## intermetallic VPt3 in Pm-3m, cubic
GGA-PBEsol results
V/N: 14.5 Å³/atom
experimental value: volume 14.59 Å³/atom (diffraction)

## tetradymite (Bi2Te2S) in R-3m, rhombohedral
evGW0@r²SCAN results
computed band gap Eg: 0.74 eV
experimental value: band gap 0.22 eV (polycrystal, from the Seebeck coefficient against temperature)

## WNb6Pd in I4/mmm
r²SCAN results
electron-phonon resistivity at 300 K: 22.7 μΩ·cm

## calcium aluminum nitride Ca6Al2N in C2/m, monoclinic
GGA-PBEsol results
enthalpy of formation: -0.39 eV atom⁻¹

## TiAg3 in P63/mmc, +1% biaxial strain in the (0001) plane
GGA-PBEsol results
magnetic moment per atom: 0.23 Bohr magnetons per atom

## Ca2MgAsSb in Cmc21, at 4 GPa
HSE results
computed band gap Eg: 1.48 eV

## ordered Cd0.25Zn0.75Se0.75Te0.25 in P3m1, trigonal, ε_[11-20] = +1.5%, uniaxial
r²SCAN results
cell length a: 4.134 Å
cell parameter along the c axis: 13.77 Å
density: 5.428 g/cm^3
average nearest-neighbour interatomic distance: 2.514 Å
shortest Cd–neighbor distance in the first coordination shell: 2.630 Å
longest Cd–neighbour distance in the first coordination sphere: 2.745 Å

## yttrium indium nitride Y3InN in Pm-3m, cubic, under biaxial strain of +0.75% in the (001) plane
r²SCAN+SOC results
V/N: 22.5 Å³/atom